DFT results

NaIn2GaI4 in #10 / r2SCAN / theoretical widest gap near the Fermi level: 1.320 eV / theoretical gap between filled and empty levels: 1.320 eV
SrHfO3 in #63, Ag substitutional on Sr (Ag_Sr) (4-fold site), 1/8 substitution / LDA / theoretical widest gap near the Fermi level: 3.568 eV / theoretical gap between filled and empty levels: 0.209 eV; vs measured: undoped SrHfO3 (cubic perovskite, Pm-3m): band gap = 6.1 eV
RbNaTa2O6 in P4/mmm, K substituting for Rb, 1 in 4 / PBEsol / theoretical widest gap near the Fermi level: 2.116 eV / theoretical gap between filled and empty levels: 2.116 eV
Ga5Al2As2Sb5 in #1 / EV93 / theoretical widest gap near the Fermi level: 0.466 eV / theoretical gap between filled and empty levels: 0.466 eV
KAgO2 in #47, neutral vacancy on the Ag sublattice (V_Ag), supercell size: 32 atoms / HSE06 (remark: doubtful) / theoretical widest gap near the Fermi level: 0.890 eV
Ag2HgBr4 in I-42m / GW (G0W0@r2SCAN) / theoretical widest gap near the Fermi level: 2.791 eV / theoretical gap between filled and empty levels: 2.791 eV
Zn4STe3 in #38 / PBEsol / theoretical widest gap near the Fermi level: 0.475 eV / theoretical gap between filled and empty levels: 0.475 eV
Ni4B4ClF19 in C2 / HISS (remark: not the ground state) / theoretical widest gap near the Fermi level: 6.136 eV / theoretical gap between filled and empty levels: 6.136 eV / largest spin moment on one atom: 1.816 μB
Fr2LiInCl6 in #225, neutral Kr in an interstitial position (Kr_i), supercell size: 40 atoms / HSE06 / theoretical widest gap near the Fermi level: 3.831 eV / theoretical gap between filled and empty levels: 3.831 eV
Ga2AlAsSb2 in #3, Ge substitutional on Sb (Ge_Sb) (site 3 of 3), 1/8 substitution / HSE06 / theoretical widest gap near the Fermi level: 0.891 eV / theoretical gap between filled and empty levels: 0.000 eV
LiIO3 in #143, Co substitutional on Li (Co_Li), 1/6 substitution / HSEsol / theoretical widest gap near the Fermi level: 2.268 eV / theoretical gap between filled and empty levels: 1.124 eV / net spin moment of the cell: 2 μB / largest spin moment on one atom: 1.934 μB; vs measured: undoped LiIO3 (P63): band gap = 4.37 eV (298 K)
ScInO3 in #146, P substitutional on O (P_O) (site 2 of 2), 1/24 substitution / r2SCAN / theoretical widest gap near the Fermi level: 1.125 eV / theoretical gap between filled and empty levels: 0.823 eV
MgZn6Te7 in #160 / r2SCAN+D4 / theoretical widest gap near the Fermi level: 1.869 eV / theoretical gap between filled and empty levels: 1.869 eV
Ba3Si2As4 in C2/c, Pb substituting for As (next to 2 Si), 1 in 16 / r2SCAN+rVV10 / theoretical widest gap near the Fermi level: 0.689 eV / theoretical gap between filled and empty levels: 0.689 eV
LiNb3O8 in #63, Pb substitutional on Li (Pb_Li), 1/4 substitution / MGGAC / theoretical widest gap near the Fermi level: 2.732 eV / theoretical gap between filled and empty levels: 0.000 eV; vs measured: undoped LiNb3O8 (P21/c): band gap = 3.76 eV (powder, diffuse reflectance)
M-YTaO4 in C2/c, Sc substituting for Ta, 1 in 4 / GW (G0W0@r2SCAN) / theoretical widest gap near the Fermi level: 4.128 eV / theoretical gap between filled and empty levels: 1.436 eV; vs measured: undoped YTaO4 (C2/c): optical gap = 5.0 eV (single crystal, absorption edge from Tauc plots of polarized transmittance)